Computed values

Compound & Symmetry & Case & Functional & Remark & Result & observed \\
\hline
CdNi5 & P-62m & - & DFT (LDA) & - & calculated electronic band gap 0.0 eV & - \\
monoclinic C$_{6}$H$_{4}$BrNO & P2$_{1}$/c & - & SCAN0 & - & calculated lowest direct bandgap 5.143 eV & - \\
Ga3Al5PAs7 & R3m & at 1.5 GPa & PBEsol+D3 & - & hole conductivity effective mass (directional harmonic mean) 0.229 m_e & - \\
Pd2P & Cmc21 & - & DFT-PBEsol & - & density of states N(E) averaged over approximately E$_{F}$ ± 0.4 eV 0.335 states/eV per atom; Voigt–Reuss–Hill shear modulus 37.29 GPa; VRH Young's modulus 104.1 GPa; Hill-averaged Poisson ratio 0.396; longitudinal wave velocity of the polycrystalline aggregate 4.768 km s⁻¹; polycrystalline shear wave velocity 1.981 km s⁻¹ & - \\
rhombohedral In$_{4}$GaAs$_{4}$Bi & R3m & - & PET-OMAD-S (machine-learned potential) & - & enthalpy of formation -0.1 eV per atom & - \\
B19 WIr & Pmma & - & DFT-HSE06 & - & average volume per atom 15 Å³/atom & volume 14.78 Å³/atom (diffraction) \\
tetragonal Al$_{3}$NbMo$_{4}$ & P4/mmm & under biaxial strain of -1.5% in the (100) plane & PET-OMat-S (machine-learned potential) & - & average volume per atom 16 Å³/atom & - \\
monoclinic CdAlInS$_{2}$Te$_{2}$ & C2 & - & AM05 & - & hole conductivity effective mass (directional harmonic mean) 0.354 m_e & - \\
tetragonal YSc$_{2}$InC & P4/mmm & - & DFT-HSE06 & - & average volume per atom 20 Å³/atom & - \\
monoclinic Pb$_{3}$Zn$_{3}$SeTe$_{5}$ & P2/m & - & DFT-PBEsol & - & average volume per atom 27 Å³/atom & - \\
trigonal ScInSe$_{2}$O$_{8}$ & P$\bar{3}$m1 & - & HSE06+BSE & doubtful: the result may have an error that comes from the set-up or the analysis & exciton binding energy (lowest direct state) 0.891 eV; optical gap (lowest bright exciton) 3.308 eV & - \\
orthorhombic Pt$_{5}$Al & Cmmm & - & DFT-HSE06 & - & enthalpy of formation -0.6 eV per atom & - \\